r2SCAN predicts that ordered Mg0.25Zn0.75Cr2O4 in Cm, monoclinic has a net magnetic moment of 0.00 μB/atom.

HSE06 predicts that MgCdPCl in Pmm2 has a theoretical band gap of 2.29 eV.

r2SCAN predicts that MoV3O8 in C2/m (+0.75% biaxial strain in the (001) plane) has a density of states within about 0.4 eV of the Fermi level of 0.418 states/eV per atom, a spin polarisation near the Fermi level of 94.98 %, a largest spin moment on one atom of 1.218 μB, an energy relative to the unstrained cell of 1.035 meV/atom and a mean in-plane stress, positive in tension of 2.238 GPa.

HSE06@PBE gives ordered GaTe0.5Se0.5 in R3m, rhombohedral ((0001)-plane biaxial strain: -0.75%) a theoretical band gap of 0.95 eV. In experiments on GaTe0.5Se0.5 (alloy, monoclinic, C2/m), the band gap is 1.8 eV (nanostructure, photoluminescence).

PBEsol predicts that K3Nb2O9Ta in Cm, monoclinic (remark: doubtful) has a hole mass (harmonic mean over directions) of 1.506 m_e.

SevenNet-0 (machine-learned potential) predicts that CoGePd in P4/nmm, tetragonal has an elastic constant C44 of 24.56 GPa, a Poisson's ratio (Hill average) of 0.409, a longitudinal speed of sound in a polycrystal of 4.616 km/s, a transverse speed of sound in a polycrystal of 1.809 km/s and an elastic Debye temperature of 255.1 K.

SevenNet-0 (machine-learned potential) predicts that HfNbTa2Mo4 in P4/mmm (remark: without LO-TO splitting) has a highest zone-center phonon frequency of 172 cm-1.

PBEsol predicts that BaO3Sr2 in P-3m1, trigonal (under uniaxial strain of -2% in the [0001] direction) has a lowest optical phonon at the zone centre (negative if imaginary) of 69.76 cm⁻¹.